DFT results

PET-OMat-S (machine-learned potential) predicts that In2Ga3As5 in R3m has a volume of 26 Å³ per atom.
In the lab, unstrained CdSe (zincblende, F-43m) shows a band gap of 1.7 eV (300 K). GW (G0W0@PBE) predicts that zinc blende cadmium selenide (+1.5% biaxial strain in the (111) plane, other dimensions held) has a calculated band gap of 1.1 eV.
PBE0@PBE gives InGaAl2Sb4 in Pm (-0.5% uniaxial strain along [001]) a calculated band gap of 1.5 eV.
Experiment gives TiSi2 (Fddd) a = 4.8, b = 8.27, c = 8.55 Å (quoted from Rosenkranz and Frommeyer, on the paper's own axes) and a density of 4.07 g/cm³. PBE predicts that C54 titanium disilicide in Fddd has a lattice constant a of 4.806 Å, a lattice constant b of 8.268 Å, a lattice constant c of 8.557 Å, a density of 4.065 g/cm³, a mean distance to the nearest neighbour of 2.541 Å and a shortest distance from Si to its first shell of neighbours of 2.533 Å.
Experimentally, TlS (I4/mcm) has a volume of 25.76 Å³/atom (diffraction). PET-OMAD-S (machine-learned potential) predicts that tetragonal thallium monosulfide in I4/mcm has a volume of 25 Å³ per atom.
r2SCAN gives Mn2Co3Ni3 in P-4m2 a calculated band gap of 0.0 eV.
LDA predicts that K5Sr2P3 in Fmmm has a hole mass (harmonic mean over directions) of 0.684 m_e.
r2SCAN+rVV10 gives Cd3GeO4 in Cm a density of states within about 0.2 eV of the Fermi level of 0.156 states/eV per atom.